DFT results

At the LDA level, Mg2TiGeO6 [R3] shows a ⟨ε_∞⟩ of 4.267, an isotropically averaged refractive index n(λ → ∞) of 2.066 and a linear birefringence (e-ray index minus o-ray index) of -0.217.
According to PBEsol, hafnium zirconium titanium oxide (HfZr2TiO8) [Amm2] has a ⟨ε_∞⟩ of 6.082 and an isotropically averaged refractive index n(λ → ∞) of 2.466.
According to PBE, zinc cadmium mercury sulfide (Zn2CdHgS4) [P-42m] (remark: doubtful) has a ⟨ε_∞⟩ of 7.238 and an isotropically averaged refractive index n(λ → ∞) of 2.690.
According to PBEsol, TlInV2O6 [R3] has a ⟨ε_∞⟩ of 3.718.
At the PBEsol level, ZrSn3S8 [R-3m] (remark: doubtful) shows a ⟨ε_∞⟩ of 8.859 and an isotropically averaged refractive index n(λ → ∞) of 2.976.
According to PBE, AlBN2 [Pmc21] has a ⟨ε_∞⟩ of 4.736 and an isotropically averaged refractive index n(λ → ∞) of 2.176.
At the PBEsol level, GaBN2 [R3m] shows a ⟨ε_∞⟩ of 5.444, an isotropically averaged refractive index n(λ → ∞) of 2.333 and a linear birefringence (e-ray index minus o-ray index) of 0.052.
According to PBEsol, calcium magnesium fluoride (CaMgF4) [P4/mmm] has a ⟨ε_∞⟩ of 2.267, an isotropically averaged refractive index n(λ → ∞) of 1.506 and a linear birefringence (e-ray index minus o-ray index) of 0.008.
According to PBE, gamma-Ge3N4 [Fd-3m] has a ⟨ε_∞⟩ of 7.079.
At the PBE level, TiCu2LiNaSe4 [P-42m] shows a ⟨ε_∞⟩ of 5.722 and an isotropically averaged refractive index n(λ → ∞) of 2.392.
At the PBE level, Si2GeN4 [P21/m] shows a ⟨ε_∞⟩ of 4.563 and an isotropically averaged refractive index n(λ → ∞) of 2.136.
According to PBE, Rb2SnBrCl5 [I4mm] has a ⟨ε_∞⟩ of 2.806 and an isotropically averaged refractive index n(λ → ∞) of 1.675.
According to PBE, Zn3SeTe2 [F222] (remark: doubtful) has a ⟨ε_∞⟩ of 8.732 and an isotropically averaged refractive index n(λ → ∞) of 2.955.
At the PBEsol level, Cu4OS [P-43m] (remark: doubtful) shows a ⟨ε_∞⟩ of 9.306 and an isotropically averaged refractive index n(λ → ∞) of 3.051.
According to PBEsol, rock salt sodium iodide has a ⟨ε_∞⟩ of 3.477, an isotropically averaged refractive index n(λ → ∞) of 1.865 and a linear birefringence (e-ray index minus o-ray index) of 0.000. In experiments on it, the electronic permittivity is 2.93 and the refractive index is 1.85 (298 K, Tl-activated).
According to AM05, MgGeNP [P3m1] has a ⟨ε_∞⟩ of 7.882 and an isotropically averaged refractive index n(λ → ∞) of 2.808.
At the PBEsol level, Rb2BrI [P4/mmm] shows a ⟨ε_∞⟩ of 3.199, an isotropically averaged refractive index n(λ → ∞) of 1.789 and a linear birefringence (e-ray index minus o-ray index) of -0.011.
According to PBEsol, gallium aluminum indium sulfide (Ga2AlInS6) [R3] (remark: doubtful) has a ⟨ε_∞⟩ of 9.588 and an isotropically averaged refractive index n(λ → ∞) of 3.096.
At the LDA level, sodium lithium fluoride (NaLi3F4) [Pm-3m] shows a ⟨ε_∞⟩ of 2.017, an isotropically averaged refractive index n(λ → ∞) of 1.420 and a linear birefringence (e-ray index minus o-ray index) of 0.000.
According to PBE, SnSi2O6 [C2] has a ⟨ε_∞⟩ of 2.753 and an isotropically averaged refractive index n(λ → ∞) of 1.659.
At the r2SCAN level, yttrium scandium aluminum nitride (Y2Sc3Al3N8) [Pmm2] (remark: doubtful) shows a ⟨ε_∞⟩ of 7.820 and an isotropically averaged refractive index n(λ → ∞) of 2.796.
According to PBEsol, SnGe2N4 [P21/m] (remark: doubtful) has a ⟨ε_∞⟩ of 5.731.
According to LDA, scandium aluminum indium nitride (Sc2AlInN4) [Pmm2] has a ⟨ε_∞⟩ of 8.457 and an isotropically averaged refractive index n(λ → ∞) of 2.908.
According to PBEsol, HfZrO4 [Pban] has a ⟨ε_∞⟩ of 5.367 and an isotropically averaged refractive index n(λ → ∞) of 2.317.
According to PBEsol, BST50 [Fm-3m] has a ⟨ε_∞⟩ of 6.571, an isotropically averaged refractive index n(λ → ∞) of 2.563 and a linear birefringence (e-ray index minus o-ray index) of 0.000. Measurements on Ba0.5Sr0.5TiO3 (alloy, Pm-3m) find an electronic permittivity of 5.43 (298 K, square of refractive index, film deposited at 25% OMR, refractive index squared). Measurements on Ba0.5Sr0.5TiO3 (alloy, cubic perovskite, Pm-3m) find a refractive index of 2.19 (at 850 nm, 298 K, average over 800-900 nm, polycrystalline PLD film on quartz, transmittance).
At the r2SCAN level, Ba6N2BiSb [P-6m2] (remark: doubtful) shows a ⟨ε_∞⟩ of 9.249 and an isotropically averaged refractive index n(λ → ∞) of 3.041.
According to LDA, Zn4Te3Se [P-43m] (remark: doubtful) has a ⟨ε_∞⟩ of 9.183.
At the PBEsol level, Cd2SeS [P-4m2] (remark: doubtful) shows a ⟨ε_∞⟩ of 7.816 and an isotropically averaged refractive index n(λ → ∞) of 2.796. In experiments on Cd2SeS (alloy, P63mc), the refractive index is 2.35 (film, transmission).
According to PBEsol, TaCu3SeS3 [R3m] has a ⟨ε_∞⟩ of 6.756 and an isotropically averaged refractive index n(λ → ∞) of 2.599.
According to PBEsol, Li2TiSiO5 [P4/nmm] has a ⟨ε_∞⟩ of 3.595.
According to PBE, fluorite MgF2 [Fm-3m] has a ⟨ε_∞⟩ of 2.097, an isotropically averaged refractive index n(λ → ∞) of 1.448 and a linear birefringence (e-ray index minus o-ray index) of 0.000. In experiments on MgF2 (P42/mnm), the refractive index is 1.35 (infrared) and the size of the birefringence is 0.012 (single crystal, at 589.3 nm). In experiments on MgF2 (rutile, P42/mnm), the electronic permittivity is 1.91.
According to PBEsol, ZrGe2Si3O12 [P1] has a ⟨ε_∞⟩ of 2.868 and an isotropically averaged refractive index n(λ → ∞) of 1.693.